First-principles data

According to LDA, orthorhombic ordered PbSe0.75Te0.25 (Cmmm) has a V/N of 29 Å3/atom.
At the r2SCAN+D3(BJ)-ATM level, Mg2ZrZn6 (P6/mmm) shows a V/N of 16 Å3/atom.
At the PET-OMat-S (machine-learned potential) level, hexagonal nickel carbodiimide (P-6m2) (at 4 GPa) shows a V/N of 10 Å3/atom. In the lab, NiCN2 (P63/mmc) at ambient pressure shows a volume of 9.98 Å³/atom (293 K, diffraction).
According to r2SCAN, rhombohedral Nb2Si3C5 (R3m) has a V/N of 12 Å3/atom.
At the PBEsol level, CsAcSeTe (R3m) shows a V/N of 41 Å3/atom.
According to r2SCAN+D3(BJ), orthorhombic antimony trisulfide has a V/N of 25 Å3/atom. In the lab, it shows a volume of 24.16 Å³/atom (diffraction).
At the r2SCAN+D3(BJ)-ATM level, rhombohedral BeZn4Te5 (R3m) shows a V/N of 27 Å3/atom.
According to r2SCAN, Mg3Zn2S3Se2 (R3m) (-0.75% uniaxial strain along [1-100]) has a V/N of 23 Å3/atom.
At the SCAN level, tetragonal CaPtSi (P4/nmm) shows a V/N of 20 Å3/atom.
At the GFN1-xTB (tight binding) level, wurtzite AlP (P63mc) (+1% biaxial strain in the (0001) plane) shows a V/N of 22 Å3/atom.
According to HSE06, rhombohedral ordered Hg0.4Zn0.6S0.4Te0.6 (R3m) (+0.5% biaxial strain in the (10-10) plane) has a V/N of 28 Å3/atom.
At the AM05 level, Sn2Bi2S5 (Cm) shows a V/N of 26 Å3/atom.
At the LAK level, L12 TiPt3 (Pm-3m) (-2% uniaxial strain along [111]) shows a V/N of 15 Å3/atom. When unstrained TiPt3 (Pm-3m) is measured, the volume is 14.80 Å³/atom (diffraction).
According to PET-MAD-S 1.6+D3(BJ) (machine-learned potential), orthorhombic Be2PN3 (Cmc21) (at 10 GPa) has a V/N of 7 Å3/atom.
At the vdW-DF3-opt1 level, tetragonal LaOsGe3 (I4mm) shows a V/N of 20 Å3/atom.
At the PET-OMAD-S (machine-learned potential) level, tetragonal NiCu2Al (P4/mmm) shows a V/N of 12 Å3/atom.